DFT results

1. InGa4As5 (space group Imm2): HLE16 electron effective mass 0.03 mₑ
2. SrTlFCl2 (space group P21/m, monoclinic): rev-vdW-DF2 ΔHf -2.35 eV atom⁻¹
3. LuAuSi (space group P63mc): MACE-MPA-0 (machine-learned potential) G_Hill 50.30 GPa, polycrystalline Young's modulus (Hill) 128.6 GPa, C11 173.5 GPa, C12 88.65 GPa, C13 66.20 GPa, C33 112.2 GPa
4. ordered MgSe0.25Te0.75 (space group R3m, rhombohedral), -2.4% biaxial strain in the (0001) plane, other dimensions held: optB88-vdW calculated smallest valence-to-conduction band gap at the same k-point 2.012 eV
5. RuMoVTi (space group F-43m, cubic): SG4 bulk modulus B 236 GPa
6. SnFr2Cl4 (space group I4/mmm, tetragonal): PBEsol (remark: doubtful) lowest optical-branch frequency at the BZ center (negative for an imaginary mode) 22.92 1/cm
7. BiLaRb2Te2S2 (space group P2/m, monoclinic): CAM-B3LYP bulk modulus B 31 GPa
8. NbTa4VC6 (space group P3m1, trigonal): r2SCAN mass density 12.05 g/cc, ⟨dNN⟩ 2.199 angstrom, a-axis length 3.131 angstrom, c lattice constant 15.25 angstrom, average nearest-neighbor distance at the 6-coordinate V site 2.148 angstrom
9. HgMgRb2F6 (space group Fm-3m, cubic): DSH calculated band gap 8.31 eV
10. SnAgZr (space group P63mc, hexagonal): HSE06 volume 20.6 Å³/atom
11. Sr4S2BrCl3 (space group Cm): PBEsol calculated band gap 3.65 eV
12. rhombohedral dibismuth tritelluride: rev-vdW-DF2 (remark: without LO-TO splitting) maximum zone-center phonon frequency (no LO-TO splitting) 138 1/cm [expt.: highest zone-centre phonon = 134 cm⁻¹ (tetradymite, Raman spectroscopy)]